Crystal & Symmetry & Case & observed & Method & Remark & Volume [Å³ per atom] \\
\hline
monoclinic NbRu$_{3}$O$_{8}$ & C2/m, No. 12 & +2% (001) biaxial strain & - & r²SCAN & - & 10.9 \\
hexagonal Hf$_{2}$RuAl$_{3}$ & P6$_{3}$/mmc, No. 194 & - & - & HSE06 & - & 16.7 \\
tetragonal InGaAsSb & P4/mmm, No. 123 & P = 1 GPa & - & LDA & - & 22.1 \\
tetragonal LaPdSb$_{2}$ & P4/nmm, No. 129 & - & - & r²SCAN & - & 26.0 \\
Al3B3N3SbP2 & P31m & -0.75% biaxial strain in the (0001) plane & - & r²SCAN & - & 12.2 \\
monoclinic C$_{4}$H$_{11}$NO$_{2}$ & P2$_{1}$/c, No. 14 & - & volume 7.95 Å³/atom (200 K, diffraction) & r²SCAN+D3(BJ) & - & 7.5 \\
orthorhombic CaZn$_{2}$O$_{3}$ & Immm, No. 71 & - & - & r²SCAN & - & 11.5 \\
orthorhombic V$_{4}$O$_{9}$ & Pnma, No. 62 & uniaxial [010] strain of +0.5% & unstrained V4O9 (Pnma): volume 11.76 Å³/atom (diffraction) & HSE06 & doubtful: the cell isn't fully relaxed & 11.9 \\
hexagonal WSe$_{2}$ & P$\bar{6}$m2, No. 187 & P = 8 GPa & WSe2 (P63/mmc) at ambient pressure: volume 20.26 Å³/atom (diffraction) & rev-vdW-DF2 & - & 19.8 \\
monoclinic In$_{4}$BAs$_{3}$Sb$_{2}$ & Cm, No. 8 & - & - & r²SCAN & - & 27.4 \\
monoclinic Sn$_{3}$SiS$_{4}$Se$_{4}$ & P2/m, No. 10 & - & - & r²SCAN+D3(BJ) & - & 23.7 \\
tetragonal TiPt$_{8}$ & I4/mmm, No. 139 & - & volume 14.96 Å³/atom (diffraction) & MEAM (force field) & - & 15.2 \\
orthorhombic Pd$_{5}$Zn$_{3}$ & Cmmm, No. 65 & - & - & r²SCAN & - & 14.3 \\
tetragonal Mg$_{2}$GeTe$_{4}$ & I$\bar{4}$2m, No. 121 & - & - & revTPSS & - & 34.7 \\
KLaSn2O6 & P4/mmm & +2.4% uniaxial strain along [100] & - & r²SCAN & - & 13.6 \\
MgCrMn2B4 & Pmmm & - & - & PBEsol & - & 8.9 \\
orthorhombic ScGe$_{3}$ & Cmcm, No. 63 & - & - & PBEsol & - & 18.0 \\
NiAs-type BeSe & - & P = 4 GPa & - & r²SCAN & - & 14.3 \\
cubic Sc$_{5}$AgS$_{8}$ & F$\bar{4}$3m, No. 216 & +1% (111) biaxial strain & - & r²SCAN & - & 22.3 \\
rhombohedral La$_{2}$OSeF$_{2}$ & R$\bar{3}$m, No. 166 & P = 8 GPa & - & r²SCAN & - & 17.2 \\
FeCo3Ni3 & P63/m & - & - & EAM (force field) & - & 11.1 \\
orthorhombic C$_{2}$Cl$_{4}$N$_{3}$P & Cmcm, No. 63 & uniaxial [001] strain of -3% & - & r²SCAN+D3(BJ) & - & 18.8 \\
cubic IrNi$_{7}$ & Fm$\bar{3}$m, No. 225 & uniaxial [001] strain of -1.5% & - & MACE-MPA-0 (machine-learned potential) & - & 11.4 \\
trigonal CaYZn$_{2}$Ga$_{2}$ & P$\bar{3}$m1, No. 164 & +1% (0001) biaxial strain & - & r²SCAN & - & 21.1 \\
tetragonal FeSbO$_{4}$ & I4$_{1}$md, No. 109 & AFM, alternating (001) planes & - & r²SCAN & - & 11.0 \\
trigonal LaSiTe$_{3}$ & P$\bar{3}$1m, No. 162 & - & - & rev-vdW-DF2 & - & 36.0 \\
monoclinic Nb$_{2}$CrMn$_{3}$Ru$_{6}$ & C2/m, No. 12 & - & - & PET-OMat-S (machine-learned potential) & - & 14.3 \\
tetragonal Sc$_{2}$FeGa$_{4}$Sn$_{2}$ & I4/mmm, No. 139 & - & - & MACE-MPA-0 (machine-learned potential) & - & 19.3 \\
orthorhombic KAg$_{2}$PSe$_{4}$ & I222, No. 23 & - & - & r²SCAN & - & 26.2 \\
tetragonal Y$_{2}$CoCu & P4/mmm, No. 123 & - & - & r²SCAN & not the ground state & 20.2 \\
hexagonal AlB$_{5}$N$_{5}$As & P$\bar{6}$m2, No. 187 & - & - & rev-vdW-DF2 & - & 12.7 \\
TiPd2Ag4 & C2/m & at 20 GPa & - & PBEsol & - & 14.2 \\